Calculated properties

PET-OMAD-S (machine-learned potential) run on NbTi3H8 (Pm-3m) finished: E_f = -0.54 eV per atom
GGA-PBE run on ZrTi2NbN4 (P4mm) finished: E_f = -1.53 eV per atom
r²SCAN+SOC run on NbTa2TiN4 (I-4m2) (remark: doubtful: it includes the strain energy of another functional's geometry) finished: E_f = -1.27 eV per atom
PET-OMat-S (machine-learned potential) run on TiNiSi (F-43m) finished: E_f = -0.75 eV per atom
GGA-PBEsol run on Cd4SrBaAs4 (C2/m) finished: E_f = -0.62 eV per atom
PET-OMat-S (machine-learned potential) run on SnMg2SSe2 (I4mm) finished: E_f = -0.92 eV per atom
LDA run on Ca2PI (R-3m) finished: E_f = -1.62 eV per atom
GGA-PBEsol run on CuIr (P4/mmm) finished: E_f = 0.29 eV per atom
GGA-PBEsol run on calcite LuBO3 (R-3c) finished: E_f = -3.14 eV per atom
GGA-PBE run on ordered Al0.75Ga0.25As (P-43m) finished: E_f = -0.45 eV per atom
GGA-PBEsol run on Mo2TiCN2 (P-6m2) finished: E_f = -0.91 eV per atom
PET-OMat-S (machine-learned potential) run on CuRuMo2 (P4mm) finished: E_f = 0.22 eV per atom
optB88-vdW run on yttrium dialuminide (YAl2) (Fd-3m) finished: E_f = -0.58 eV per atom; vs observed: formation enthalpy -160.4 kJ/mol (Calvet calorimetry)
GGA-PBEsol run on NbWAlC (P63mc) finished: E_f = -0.33 eV per atom
PET-MAD-S 1.6 (machine-learned potential) run on WNb2CN2 (P3m1) finished: E_f = -0.89 eV per atom
GGA-PBEsol run on Ag2NaSb (Fm-3m) finished: E_f = -0.10 eV per atom
GGA-PBEsol run on Al2PtTi (P3m1) finished: E_f = -0.43 eV per atom
GGA-PBEsol run on CaPb3 (Pm-3m) finished: E_f = -0.36 eV per atom
GGA-PBE run on Pb2SnLa (P4/mmm) finished: E_f = -0.49 eV per atom
PBE+D3(BJ) run on B3P2N (Imm2) finished: E_f = -0.52 eV per atom
r²SCAN run on Al3NiPtRh (P4mm) finished: E_f = -0.93 eV per atom
r²SCAN run on GaAl2N3 (I-4m2) finished: E_f = -1.33 eV per atom
GGA-PBEsol run on TiHf2C3 (P-3m1) finished: E_f = -0.96 eV per atom
AM05 run on NiRuZrSi2 (I-4m2) (remark: doubtful: it includes the strain energy of another functional's geometry) finished: E_f = -0.86 eV per atom